At the PBEsol level, Sn3SiO8 in R-3, No. 148 (+0.8% biaxial strain in the (0001) plane) shows a unit cell dimension a of 6.963 Å, a unit-cell parameter c of 8.782 Å, a crystallographic density Dx of 6.920 g/cm^3, an average distance from each atom to its closest neighbor of 1.916 Å, a minimum first-shell coordination distance d_min of Sn of 2.021 Å and a largest Sn–ligand distance in the first coordination shell of 2.175 Å.

According to PBEsol, VMoN2 in P-3m1, No. 164 (+1.5% biaxial strain in the (0001) plane) has an electronic density of states near the Fermi level (within about 0.2 eV) of 0.480 states/eV per atom, an average vF of 4.808 10⁵ m/s, a total energy per atom referenced to zero strain of 9.033 meV per atom and a mean in-plane normal stress in the tension-positive convention of 10.29 GPa.

At the GFN1-xTB (tight binding) level, anatase (TiO2) (-1% uniaxial strain along [110]) shows a total energy per atom referenced to zero strain of 0.622 meV per atom and an axial stress under uniaxial loading (tensile positive) of -1.934 GPa.

At the PBEsol level, In3As2Sb in I-4m2 shows an average volume per atom of 30 Å3/atom.

At the MACE-MPA-0 (machine-learned potential) level, CoNi2Cu2 in R3m, No. 160 (-0.5% biaxial strain in the (0001) plane) shows an average volume per atom of 11 Å3/atom.

At the PBE level, CsFeSe2 in Immm, No. 71 (spins ferromagnetic) shows an average volume per atom of 33 Å3/atom.

At the r2SCAN+D3(BJ) level, NaSr2SiBr in P4mm, No. 99 (remark: doubtful: it includes the strain energy of another functional's geometry) shows an E_f of -0.8 eV/atom.

According to BLYP, BiSc3O6 in R3, No. 146 has an E_f of -3.1 eV/atom.

At the rev-vdW-DF2 level, Zr2V3W4Mo in Cmm2 shows an average volume per atom of 16 Å3/atom.

At the PBEsol level, HfTi2NiSi4 in Pm, No. 6 (+1.5% biaxial strain in the (100) plane, other dimensions held) shows an electronic density of states near the Fermi level (within about 0.2 eV) of 0.597 states/eV per atom, a total energy per atom referenced to zero strain of 6.096 meV per atom and a mean in-plane normal stress in the tension-positive convention of 4.467 GPa.

According to PBEsol, In3GaP4 in I422, No. 97 (at 0.5 GPa) has an electronic density of states near the Fermi level (within about 0.2 eV) of 0.567 states/eV per atom.

At the r2SCAN level, AlZrCN in P4/mmm (+1.5% biaxial strain in the (001) plane) shows an average volume per atom of 11 Å3/atom.

At the PBEsol level, Ga6AlAs7 in R3m shows a unit cell dimension a of 4.007 Å, a unit-cell parameter c of 68.64 Å, a crystallographic density Dx of 5.063 g/cm^3, an average distance from each atom to its closest neighbor of 2.452 Å, a minimum first-shell coordination distance d_min of Al of 2.452 Å and a largest Al–ligand distance in the first coordination shell of 2.460 Å.

At the PBEsol level, PrAs in Fm-3m shows a total magnetic moment per atom of 1.0 μB/atom.

At the PET-MAD-S 1.6 (machine-learned potential) level, BaSb2 in P21/m, No. 11 (-1.2% uniaxial strain along [001]) (remark: doubtful: it relaxed to a cell whose proportions differ from the given one's by over 8%) shows a total energy per atom referenced to zero strain of 0.286 meV per atom and an axial stress under uniaxial loading (tensile positive) of -0.231 GPa.

According to PBEsol, YInO3 in R3c, No. 161 has a lowest zone-center optical phonon frequency (negative if imaginary) of 136.8 cm-1, a mean clamped-ion dielectric constant of 4.507, a long-wavelength index of refraction (isotropic average) of 2.123 and a birefringence Δn (ne − no) of -0.052.

According to WC, AlBAs2 in P3m1, No. 156 (remark: doubtful: it includes the strain energy of another functional's geometry) has an E_f of 0.0 eV/atom.

According to PBE, La2CdGe in Amm2, No. 38 (on the lattice of La2CdPb) has an average distance from each atom to its closest neighbor of 3.189 Å and an average of the 9 shortest interatomic distances from the Ge site of 3.339 Å.

According to PW91, TiNbSi2 in Pmm2, No. 25 has a calculated band gap Eg of 0.0 eV.

At the vdW-DF-C09 level, Ti3NiSi8 in Pm-3m, No. 221 shows an average volume per atom of 17 Å3/atom.

According to PET-MAD-S 1.6 (machine-learned potential), InAlBi2 in Pmmm has an E_f of 0.2 eV/atom.

According to EAM (force field), CoFe in R-3m, No. 166 has a ΔE relative to C2/m of 37.89 meV per atom.

At the r2SCAN level, YTaO4 in P21 (-0.5% biaxial strain in the (010) plane) shows a calculated Eg^dir of 3.741 eV. Experimentally, unstrained YTaO4 (C2/c) has a band gap of 5.0 eV (transmittance).

According to LDA, InGaSeTe in P-3m1, No. 164 has an E_f of -0.4 eV/atom.